First-principles data

DFT (PBEsol) predicts that the (1 1 0) surface plane of AgPbSn [Fmmm, orthorhombic] (4.9 Å thick layer) has a calculated band gap of 0.0 eV.

DFT (PBEsol) gives the (11-20) surface plane of AlGaSb<sub>2</sub> [P3m1, trigonal] (8.8 Å thick layer) a calculated band gap of 0.9 eV.

HSE06@PBE gives In4TeSSe2 [Cm] a calculated band gap of 0.8 eV.

hybrid DFT (HSE06) predicts that the (0 1 0) surface plane of AsIn<sub>5</sub>NP<sub>3</sub> [Imm2, orthorhombic] (6.1 Å thick layer) has a calculated band gap of 0.7 eV.

PW91 predicts that the (111) surface of Co [Fm-3m] (10.0 Å film) has a calculated band gap of 0.0 eV. Measurements on bulk Co (A1, Fm-3m) find a band gap of 0 eV (metallic, no gap).

GW (G₀W₀@PBE) gives Rb2TeBr6 [Fm-3m] a calculated band gap of 2.7 eV. Measurements on it find an optical gap of 2.07 eV (powder, UV-visible absorption edge).

PBE0@PBE gives bismuth(III) telluride (Bi<sub>2</sub>Te<sub>3</sub>) [R-3m, rhombohedral] a calculated band gap of 1.0 eV. In experiments on it, the band gap is 0.13 eV (298 K).

DFT (PBEsol) gives AgAu<sub>2</sub>CuLi<sub>4</sub>O<sub>4</sub> [Fmm2, orthorhombic] a calculated band gap of 1.3 eV.

DFT (PBEsol) predicts that Pd3Hg [P63/mmc] has a calculated band gap of 0.0 eV.

r2SCANh predicts that SeTeZn<sub>2</sub> [P-4m2, tetragonal] has a calculated band gap of 2.1 eV. In experiments on ZnSe0.5Te0.5 (alloy, F-43m), the band gap is 2.3 eV.

DFT (r2SCAN) gives a sheet of Hf2SnS6 [C2/m] (2 layers) a calculated band gap of 1.4 eV.

r2SCAN0 gives B1 strontium sulphide a calculated band gap of 4.4 eV. In experiments on it, the band gap is 4.1 eV (298 K).